First-principles data

## Li$_4$Sr$_4$Sb$_3$As(100) (Pm)
r2SCAN+rVV10 results
surface formation energy: 0.8 J m⁻²

## ZnSe (Pm-3n)
r2SCAN+rVV10 results
mean atomic volume: 28 Å^3/atom
measured: ZnSe (F-43m): volume = 22.76 Å³/atom (diffraction)

## AgZnAsO4 (P63)
r2SCAN results
mean atomic volume: 14 Å^3/atom

## Th2O2S (P-3m1)
r2SCAN results
enthalpy of formation: -3.3 eV atom⁻¹

## BaCO$_3$(01-12) (R3m)
r2SCAN+rVV10 results
remark: may be polar
surface formation energy: 0.7 J m⁻²

## Sr$_4$AgO$_4$(O$_2$) (C2/c)
HSE06 results
computed direct band gap: 2.04 eV

## Zr$_{12}$Au$_4$C$_9$Bi$_6$(0001) (P-3)
r2SCAN results
r²SCAN adsorption energy of F: 0.80 eV

## CaY$_2$HfSe$_6$ (calcium yttrium hafnium selenide) (C2/m), no spin
r2SCAN+rVV10 results
mean atomic volume: 28 Å^3/atom